SevenNet-l3i5+D3(BJ) (machine-learned potential) predicts that BS (boron monosulfide) in Fmm2, orthorhombic (remark: without LO-TO splitting) has a top zone-centre optical mode of 1030 cm-1. Experiment gives BS (rhombohedral, gamma-GaS type, R-3m) a highest zone-centre phonon of 1047 cm⁻¹ (powder, 300 K, Raman spectroscopy).

PET-OMAD-S (machine-learned potential) predicts that BaAg2Se2 in P-3m1 (on the lattice of SrAg2Se2) (remark: without LO-TO splitting) has a top zone-centre optical mode of 180 cm-1.

PBEsol gives TaTe4 (tantalum tetratelluride) in P4/mcc, tetragonal (+1.6% uniaxial strain along [001], other dimensions held) a strain energy of 2.248 meV/atom and a σ (uniaxial, tension positive) of 1.547 GPa.

GW (G0W0 from HSE06) gives ScInSe2 in P6_3/mmc, hexagonal (+1% biaxial strain in the (0001) plane) a computed minimum direct band gap of 2.204 eV.

r²SCAN gives RuSi (ruthenium monosilicide) in P4/nmm, tetragonal an elastic tensor component C13 of 134.0 GPa, an elastic tensor component C33 of 344.6 GPa, an elastic tensor component C44 of 87.57 GPa and a Poisson's ratio from the Hill-averaged bulk and shear moduli of 0.324.

PBEsol predicts that ordered Sn0.25Si0.75 in Pmmn, orthorhombic has a computed E_g of 0.20 eV.

PBEsol predicts that BaNi3O4 in Cmmm has an E_f of -1.24 eV per atom.

PBEsol predicts that ordered Sn0.375Si0.625 in R3m, rhombohedral has an electronic density of states near the Fermi level (within about 0.2 eV) of 0.032 states/eV per atom, a polycrystalline shear modulus in the Voigt-Reuss-Hill approximation of 41.06 GPa, a Young's modulus E in the Hill approximation of 102.3 GPa, an elastic tensor component C11 of 125.5 GPa, an elastic tensor component C12 of 39.80 GPa and an elastic tensor component C13 of 33.38 GPa.

PBEsol gives WPt3In2 in P4/mmm, tetragonal a lowest optical phonon frequency at Γ (imaginary shown as negative) of 35.14 cm-1.

HSE06 gives ordered Cd0.4Zn0.6Se0.6Te0.2S0.2 in Cm, monoclinic an E_f of -0.77 eV per atom.

HSE06 predicts that Ti3PtZn2 in P4mm, tetragonal has an E_f of -0.47 eV per atom.

MACE-MPA-0+D3(BJ) (machine-learned potential) predicts that RbAuSe2O8 in P-1, triclinic has an E_f of -0.90 eV per atom.

HSE06 predicts that KPS in P2_1/m, monoclinic has a computed E_g of 1.12 eV.

HSE06 gives MoCu2Ag in P4/mmm (on the lattice of MoPt2Ag) an electronic density of states near the Fermi level (within about 0.2 eV) of 0.424 states/eV per atom and a ⟨v_F⟩ of 4.655 10⁵ m/s.

PET-OMAD-S (machine-learned potential) predicts that Ag3AuAl in Cm, monoclinic has an average volume per atom of 16.3 Å³/atom.

MACE-MPA-0 (machine-learned potential) gives KO2Cl in C2/c, monoclinic (remark: doubtful: the cell is unstable against strain in DFT) a bulk modulus B_0 of 15 GPa.

rVV10 gives W2CrSe4Te2 in P3m1, trigonal (-1.2% uniaxial strain along [0001]) (remark: not the ground state; doubtful) a strain energy of 0.548 meV/atom and a σ (uniaxial, tension positive) of -0.657 GPa.

HSE12 gives Mg2Pd3Sn in C2/m, monoclinic a computed E_g of 0.00 eV.

PET-OMat-S (machine-learned potential) gives InAl3P3Bi in P3m1, trigonal (remark: without LO-TO splitting) a top zone-centre optical mode of 416 cm-1.

HSE06 predicts that Ta2HfAsP2 in Amm2, orthorhombic has an electronic density of states near the Fermi level (within about 0.2 eV) of 0.457 states/eV per atom.

PBEsol predicts that BeCdGeTe4 in I-4, tetragonal has an electron effective mass of 0.30 m_e.

SCAN+rVV10 predicts that ordered BeSi0.5Ge0.5P1.5Sb0.5 in P1, triclinic has an electron effective mass of 0.28 m_e.

PBEsol gives Na2HgTe2 in P2_1/m, monoclinic a Na-site bond length averaged over the 6 nearest neighbours of 3.168 Å.

PBEsol gives Si5C in I-4m2 a computed E_g of 0.00 eV.

HSE06 predicts that Ag2CdSiSe4 in I-42m, tetragonal has a computed minimum direct band gap of 1.429 eV and a reciprocal of the direction-averaged inverse hole effective mass of 0.730 m_e.

BEEF-vdW gives SrLiSF in P4/nmm, tetragonal an E_f of -2.64 eV per atom.

PBEsol gives ordered Ta0.4Nb0.6N in P-6m2, hexagonal a cell length a of 2.930 Å, a cell parameter along the c axis of 14.32 Å, a calculated density of 11.08 g/cc and a mean distance to the closest neighbouring atom of 2.213 Å.

r²SCAN predicts that LaCoPoO6 in P312, trigonal (+3% biaxial strain in the (0001) plane) has a lowest optical phonon frequency at Γ (imaginary shown as negative) of 113.1 cm-1, an average high-frequency dielectric constant of 6.397 and a directionally averaged long-wavelength refractive index of 2.529.

HSE06 gives Ba2AgO2F in R-3m an average volume per atom of 22.8 Å³/atom.

r²SCAN predicts that NaLiZnSe2 in P3m1, trigonal has a reciprocal of the direction-averaged inverse hole effective mass of 0.577 m_e.

DD-RSH-CAM gives BeCd2ZnS4 in R3m, rhombohedral (+1.2% uniaxial strain along [11-20]) a computed minimum direct band gap of 3.114 eV.

HSE06 gives SrPb5Se6 in C2/m, monoclinic (at 1.5 GPa) a lowest optical phonon frequency at Γ (imaginary shown as negative) of 47.96 cm-1.